Simulation summary

PBEsol run on MnSnTa2O8 (space group C2/m), +0.8% biaxial strain in the (100) plane finished: mean atomic volume = 14.5 Å³/atom
PBE run on NiHI (space group P63/mmc) finished: mean atomic volume = 18.2 Å³/atom
PBEsol run on CrWN2 (space group Pmm2), +2% uniaxial strain along [010] finished: mean atomic volume = 9.2 Å³/atom
PET-MAD-S 1.6 (machine-learned potential) run on ordered Sn₀.₂₅Ge₀.₅₆₂₅Si₀.₁₈₇₅ (space group P3m1, #156) finished: mean atomic volume = 25.3 Å³/atom
PBEsol run on SnTiO₄ (space group Cmmm, #65) finished: mean atomic volume = 11.3 Å³/atom
MACE-MPA-0 (machine-learned potential) run on Ta₃Zr₂C₅ (space group C2/m, #12), +0.75% (001) biaxial strain finished: mean atomic volume = 12.0 Å³/atom
PET-OMat-S (machine-learned potential) run on Mg2SSe (space group R-3m), +2.4% biaxial strain in the (11-20) plane finished: mean atomic volume = 20.0 Å³/atom
PET-OMat-S (machine-learned potential) run on Co₂Pt₂Fe₃Mn (space group Pmmm, #47) finished: mean atomic volume = 12.9 Å³/atom
GFN1-xTB (tight binding) run on ordered Zr₀.₂Ti₀.₈N (space group R3̄m, #166) finished: mean atomic volume = 9.3 Å³/atom
optB88-vdW run on LaAu₃SiAl (space group P2/m, #10), -1.5% strain applied along the [100] axis finished: mean atomic volume = 20.1 Å³/atom
PW91 run on NbTiC₂ (space group P4/mmm, #123) finished: mean atomic volume = 10.7 Å³/atom
PBE run on Co₃WSc₉P (space group P6₃/mmc, #194) finished: mean atomic volume = 18.6 Å³/atom
rigid-ion Morse (force field) run on ordered Sn₀.₅Si₀.₅O₂ (space group I4₁md, #109), +2.4% (001) biaxial strain finished: mean atomic volume = 10.6 Å³/atom
PBE run on B1 FeO (remark: doubtful) finished: mean atomic volume = 10.0 Å³/atom [measured: volume 10.12 Å³/atom (298 K, diffraction)]
PBE run on Sn₂Si₃CGe₄ (space group R3m, #160), +1.5% (0001) biaxial strain finished: mean atomic volume = 22.8 Å³/atom
PBE run on HgTi₂N₂ (space group P4mm, #99) finished: mean atomic volume = 17.1 Å³/atom